First-principles data

Task: estimate the r2SCAN+rVV10 result for In₃Sn₂Te₆ in R3̄m.
Answer: density 6.52 g/cc, E_hull (compound itself excluded from the hull) 22 meV atom⁻¹, E_coh 3.07 eV atom⁻¹ and electronic DOS g(E_F) 0.30 per eV per atom

Q: What does HSE06 give for Ba2BiO2(PO4) in Cmc21?
A: The calculated smallest valence-to-conduction band separation at the same k-point is 4.14 eV.

Q: What does r2SCAN+rVV10 give for KBiTeS in P2₁/m?
A: The incompressibility is 34 GPa.

Q: What does r2SCAN give for Bi₆Al₅IrW₆O₃₆ in P321?
A: The net spin moment is 0.00 Bohr magnetons per atom.

Task: estimate the r2SCAN+U result for MgVO₂ in Fd3̄m.
Answer: incompressibility 176 GPa

Task: estimate the r2SCAN+U+rVV10 result for Co16MoO6(TeO4)(TeO6)3(TeO3)3 in P1.
Answer: atomic volume 12.2 Å³ per atom

Task: estimate the r2SCAN result for LiRhAl₂ in Cmcm.
Answer: net spin moment 0.00 Bohr magnetons per atom

Task: estimate the r2SCAN+U+rVV10 result for MnSbS₂Br in C2/m.
Answer: net spin moment 0.00 Bohr magnetons per atom

Task: estimate the HSE06 result for CuMn₁₄S₁₄I in I4̄.
Answer: enthalpy of formation -1.12 eV atom⁻¹

Q: What does r2SCAN+rVV10 give for HgIn₄As₄Se in R3m?
A: The atomic volume is 28.4 Å³ per atom.

Task: estimate the a search for surface states (r2SCAN) result for CaBePH in P3m1.
Answer: calculated extent of unoccupied surface states into the band gap 0.21 eV, calculated intrusion of filled surface bands into the bulk gap 0.00 eV and calculated part of the energy gap E_g taken up by surface states 0.21 eV

Task: estimate the r2SCAN+rVV10 result for Ba₂AlSbTe₂ in Pnma.
Answer: enthalpy of formation -1.40 eV atom⁻¹

Measurements on AgIn5Se8 (P-42m) find a volume of 27.86 Å³/atom (diffraction).
Task: estimate the r2SCAN+rVV10 result for AgIn₅Se₈ in Pmma.
Answer: atomic volume 26.2 Å³ per atom

Q: What does r2SCAN+D4 give for Sb₂Te₃ in Pmma?
A: The E_hull (compound itself excluded from the hull) is 34 meV atom⁻¹ and the electronic DOS g(E_F) is 0.17 per eV per atom.

Task: estimate the r2SCAN result for LaSmGaAlO₆ in Pc.
Answer: atomic volume 11.1 Å³ per atom

Q: What does r2SCAN+rVV10 give for the (2 1 3) surface plane of Li₂MgSnSe₄ in I4̄?
A: The surface energy γ is 0.64 J m-2.

Task: estimate the rev-vdW-DF2 result for BaH₂S₄ in P2₁.
Answer: atomic volume 20.7 Å³ per atom

Q: What does r2SCAN give for AgIn₂O₄ in Fd3̄m?
A: The density is 6.81 g/cc, the E_hull (compound itself excluded from the hull) is 151 meV atom⁻¹ and the electronic DOS g(E_F) is 0.58 per eV per atom.

Task: estimate the r2SCAN+U result for Ba₅V₅O₁₄ in P3̄m1 (remark: the magnetic order is undecided).
Answer: largest atomic magnetic moment 1.81 μ_B, spontaneous magnetization 0.23 T and magnetic energy difference ΔE = E_other − E_FM (lowest-energy other order) 0.0 meV per magnetic atom

Task: estimate the r2SCANh result for Ca₈PtGe₁₅O₄₀ in Pm.
Answer: enthalpy of formation -2.21 eV atom⁻¹

Q: What does r2SCAN give for hydrogen in an interstitial position in MgHfTaN₃ in R3m?
A: The binding energy of a single interstitial H atom is -0.32 eV, the volume change on inserting one H atom is 1.1 Å3 and the total magnetic moment of the cell with one extra H atom relative to the pristine cell is 0.00 μ_B.

Q: What does r2SCAN+rVV10 give for Cs2GeSe3 in P21/c?
A: The atomic volume is 38.0 Å³ per atom.

Q: What does r2SCAN+rVV10 give for ZnAl₂GeAs₄ in I4̄2m?
A: The atomic volume is 22.5 Å³ per atom.

Task: estimate the r2SCAN result for the (10-14) surface of YZrN2 in R-3m.
Answer: E_ads(F) from r2SCAN -2.44 eV